DFT results

r2SCAN+rVV10 gives ordered TiMoS₂.₅Te₁.₅ (P3m1) a lattice constant a of 3.377 Å and a lattice constant c of 26.02 Å. DFT-HSE06 predicts that Sc₄Au₂HgAl (C2/m) has a density of states within about 0.4 eV of the Fermi level of 0.509 states/eV per atom. DFT-PBEsol predicts that substitutional iodine (I_Te) in Te (tellurium) (Pm3̄m) (1 in 64) has a substitution energy of -0.09 eV. DFT-HSE06 predicts that the (001) surface of Cr₄SnS₈ (F4̄3m) (10.0 Å film) (remark: doubtful: it includes the strain energy of another functional's geometry) has a surface energy of 0.28 J/m2. SevenNet-0 (machine-learned potential) predicts that K₆H₄ClF (C2/m) has a shear modulus (Hill average) of 9.67 GPa, a Young's modulus (Hill average) of 24.34 GPa, a highest zone-centre vibration of the computed cell of 643.1 cm⁻¹, an energy of mixing from K3H2F and K3H2Cl in the P-3m1 structure of 14.31 meV/atom, a Poisson's ratio (Hill average) of 0.259 and a longitudinal speed of sound in a polycrystal of 4.230 km/s. DFT-PBEsol gives gold on the rhodium site (Au_Rh) (13-fold site) in YSc₂Rh₃ (P4/mmm) (1 in 12) a substitution energy of 0.35 eV. DFT-HSE06 predicts that stannite Ag₂CdSnSe₄ has a computed widest gap near the Fermi level of 0.847 eV and a computed gap between filled and empty levels of 0.847 eV. DFT-PBEsol gives a neutral argon interstitial (Arᵢ) in CuSO₄ (copper sulfate) (P4̄2c) (24-atom cell, from the pure elements) a formation energy of 1.73 eV. DFT-HSE06 predicts that zinc on the silicon site (Zn_Si) in tetragonal silicon disulfide (1 in 8) has a computed widest gap near the Fermi level of 3.333 eV, a computed gap between filled and empty levels of 0.731 eV, a net spin moment of the cell of 2 μB and a largest spin moment on one atom of 0.282 μB. DFT-HSE06 gives the (001) surface of anti-B-sesquioxide-type magnesium nitride (10.6 Å film) a computed smallest direct gap of 0.456 eV. In the lab, bulk Mg3N2 (Ia-3) shows a band gap of 2.8 eV. PET-MAD-S 1.6 (machine-learned potential) gives the (100) surface of Th₂Pd₂In (P4/mbm) (11.7 Å film) a surface energy of 1.51 J/m2. PBE0 gives ordered Ga₀.₆₂₅Al₀.₃₇₅N (R3m) a computed widest gap near the Fermi level of 4.197 eV and a computed gap between filled and empty levels of 4.197 eV. MACE-MPA-0 (machine-learned potential) gives ScZr₄Co₅ (P4/mmm) a volume of 16.1 Å³/atom. DFT-HSE06 gives the (110) surface of BaZnIn4 (Cmcm) (9.0 Å film) a work function of 3.20 eV. WC gives a (0001)-oriented film of MgAg₃ (about 7 Å thick) a density of states within about 0.2 eV of the Fermi level of 0.385 states/eV per atom. DFT-r2SCAN gives phosphorus on the selenium site (P_Se) (site 2 of 6) in ordered Hf₀.₂₅Zr₀.₇₅Se₁.₅Te₀.₅ (P3m1) (1 in 18) a density of states within about 0.4 eV of the Fermi level of 0.140 states/eV per atom.